{"formula": "BaLuCuS2Se", "sg": "Cmcm", "xc": "BLYP", "conduction-band effective mass [m0]": 0.60}
{"formula": "CaAg2GeS4", "sg": "I-42m", "case": "-1.5% uniaxial deformation along [001]", "xc": "HSE06", "volume per atom [Å^3/atom]": 21.8}
{"formula": "sodium iron trifluoride", "sg": "Cmcm", "case": "-1% uniaxial deformation along [010]", "expt.": "NaFeF3 (Cmcm): a = 3.138, b = 10.209, c = 7.459 Å (300 K, diffraction, on the paper's own axes)", "xc": "PBEsol", "unit cell dimension a [Å]": 2.948, "b-axis lattice constant [Å]": 10.35, "lattice constant c [Å]": 7.476, "ρ [g/cm³]": 3.954, "mean nearest-neighbor separation [Å]": 2.105, "shortest Fe–neighbor distance in the first coordination shell [Å]": 2.025}
{"formula": "intermetallic CoPt2Pd", "sg": "P4/mmm", "case": "↑↑↓↓", "xc": "r²SCAN", "magnetization M [μB per atom]": 0.00}